We ran r2SCAN+rVV10 on Ca₃CdO₄ (Cmmm, orthorhombic) and found that its calculated least direct gap is 3.56 eV. We ran HSEsol on stannite Cu₂HgGeTe₄ and found that its calculated least direct gap is 0.44 eV, its density is 6.81 g/cm³ and its energy above competing phases is -14 meV/atom. In the lab, it shows a density of 6.783 g/cm³ (stannite, 300 K, X-ray). We ran HSE06 hybrid DFT on CuGaSnS4 (Imma) and found that its calculated least direct gap is 1.62 eV. When Zn₂GeS₄ (I4̄, tetragonal) is calculated with HSE06 hybrid DFT, the calculated least direct gap is 3.11 eV, the density is 3.75 g/cm³ and the energy above competing phases is 32 meV/atom. We ran HSE06 hybrid DFT on cubic antiperovskite Sr₃BiN and found that its calculated least direct gap is 0.92 eV. In experiments on Sr3BiN (Pm-3m), the band gap is 0.89 eV (powder, diffuse reflectance). We ran HSE06 hybrid DFT on PtAsP (P2₁3, cubic) and found that its calculated least direct gap is 1.82 eV and its calculated band gap with spin-orbit coupling is 1.16 eV. When BaMgO₂ (P3₁21, trigonal) is calculated with r2SCAN0, the calculated least direct gap is 5.89 eV, the density is 4.81 g/cm³ and the energy above competing phases is 58 meV/atom. When Ca₂TaMoO₆ (P2₁/c, monoclinic) is calculated with HSE06 hybrid DFT, the calculated least direct gap is 2.43 eV and the calculated band gap with spin-orbit coupling is 2.15 eV. When BaBi₂O₆ (P3̄1m, trigonal) is calculated with HSE06 hybrid DFT, the calculated least direct gap is 2.89 eV. As measured, BaBi2O6 (P-31m) has an optical gap of 2.6 eV (diffuse reflectance). When Ba2MgTe3 (Pnma) is calculated with HSE06 hybrid DFT, the calculated least direct gap is 2.29 eV. We ran HSE06 hybrid DFT on ThTa₂O₇ (Imma, orthorhombic) and found that its calculated least direct gap is 3.97 eV. When K₈As₂Te (R3̄m, rhombohedral) is calculated with HSE06 hybrid DFT, the calculated least direct gap is 1.07 eV. We ran HSE06 hybrid DFT on Cd₂Ge₂As₃P (C2, monoclinic) and found that its calculated least direct gap is 0.74 eV. When CuIn2AsTe2 (I-4m2) is calculated with r2SCAN+rVV10, the calculated least direct gap is 0.13 eV. When MgTa₂O₆ (magnesium tantalate) (Pbcn, orthorhombic) is calculated with HSE06 hybrid DFT, the calculated least direct gap is 5.94 eV, the density is 7.83 g/cm³ and the energy above competing phases is -39 meV/atom. As measured, MgTa2O6 (P42/mnm) has an optical gap of 4.28 eV (at an unstated temperature, from the absorption edge in transmission, on a single crystal). We ran HSE06 hybrid DFT on Ag₂CdSnSeS₃ (Cm, monoclinic) and found that its calculated least direct gap is 1.12 eV.